SCAN gives rhombohedral PrAlO₃ a mean atomic volume of 10.7 Å^3/atom. Experimentally, PrAlO3 (R-3c) has a volume of 10.78 Å³/atom (diffraction). GGA-PBE gives 3C-SiC a bulk elastic modulus of 213 GPa. Experimentally, SiC (F-43m) has a bulk modulus of 224 GPa (β (cubic)).